Q: What does SevenNet-0 (machine-learned potential) give for TaNbN$_{2}$ (P$\bar{3}$m1, no. 164)?
A: The G$_{VRH}$ is 88.66 GPa, the Hill Young's modulus E$_{H}$ is 242.6 GPa, the elastic tensor component C$_{11}$ is 369.3 GPa, the elastic tensor component C$_{12}$ is 261.8 GPa, the elastic tensor component C$_{13}$ is 258.2 GPa and the elastic tensor component C$_{33}$ is 490.0 GPa.

Task: estimate the GFN1-xTB (tight binding) result for zinc-blende GaP (F-43m).
Answer: G$_{VRH}$ 39.30 GPa, Hill Young's modulus E$_{H}$ 99.01 GPa, elastic tensor component C$_{11}$ 105.3 GPa, elastic tensor component C$_{12}$ 50.27 GPa, elastic tensor component C$_{44}$ 49.90 GPa and isotropic Poisson ratio (VRH) 0.260
When it is measured, the shear modulus is 55.3 GPa (isotropic average of measured elastic constants), the Young's modulus is 142.9 GPa (zincblende, isotropic polycrystal average), the C11 is 140 GPa, the C12 is 62.53 GPa (zincblende, single crystal, 300 K, n-type, 1-8e16 cm-3), the C44 is 71.43 GPa and the Poisson's ratio is 0.31 (single crystal).

Q: What does PET-OMat-S+D3(BJ) (machine-learned potential) give for MgSn$_{2}$I$_{6}$ (P$\bar{3}$1m, no. 162)?
A: The G$_{VRH}$ is 10.03 GPa, the Hill Young's modulus E$_{H}$ is 26.75 GPa, the elastic tensor component C$_{11}$ is 37.35 GPa, the elastic tensor component C$_{12}$ is 19.02 GPa, the elastic tensor component C$_{13}$ is 22.58 GPa and the elastic tensor component C$_{33}$ is 37.96 GPa.

Task: estimate the PET-MAD-S 1.6 (machine-learned potential) result for PdAuCu$_{2}$Sn$_{4}$ (P2/m, no. 10) (1/1 superlattice).
Answer: G$_{VRH}$ 25.14 GPa, Hill Young's modulus E$_{H}$ 68.47 GPa and ω$_{max}$(Γ) of the simulation cell 230.5 cm⁻¹

Q: What does PBEsol give for In$_{6}$PNAs$_{4}$ (Pmm2, no. 25) (1/1 superlattice) (remark: doubtful)?
A: The G$_{VRH}$ is 29.05 GPa, the Hill Young's modulus E$_{H}$ is 75.65 GPa, the isotropic Poisson ratio (VRH) is 0.302, the Vickers hardness (empirical model) is 4.386 GPa, the longitudinal acoustic velocity (polycrystalline average) is 4.249 km s⁻¹ and the polycrystalline shear wave velocity is 2.262 km s⁻¹.

Task: estimate the PET-OMat-S (machine-learned potential) result for Cu$_{2}$MnSnSe$_{2}$S$_{2}$ (Fmm2, no. 42) (1/1 superlattice).
Answer: G$_{VRH}$ 21.52 GPa, Hill Young's modulus E$_{H}$ 57.64 GPa, ω$_{max}$(Γ) of the simulation cell 289.9 cm⁻¹, isotropic Poisson ratio (VRH) 0.339, longitudinal acoustic velocity (polycrystalline average) 4.263 km s⁻¹ and polycrystalline shear wave velocity 2.102 km s⁻¹

Task: estimate the PBEsol result for SnSiO$_{4}$ (F$\bar{4}$3m, no. 216).
Answer: G$_{VRH}$ 22.19 GPa, Hill Young's modulus E$_{H}$ 62.36 GPa, elastic tensor component C$_{11}$ 124.3 GPa, elastic tensor component C$_{12}$ 101.9 GPa, elastic tensor component C$_{44}$ 34.98 GPa and ω$_{max}$(Γ) of the simulation cell 1080 cm⁻¹

Q: What does PBE+D3(BJ) give for 1T-HfSe2 (P-3m1)?
A: The G$_{VRH}$ is 27.61 GPa, the Hill Young's modulus E$_{H}$ is 66.51 GPa, the elastic tensor component C$_{11}$ is 121.4 GPa, the elastic tensor component C$_{12}$ is 23.71 GPa, the elastic tensor component C$_{13}$ is 9.23 GPa and the elastic tensor component C$_{33}$ is 48.26 GPa.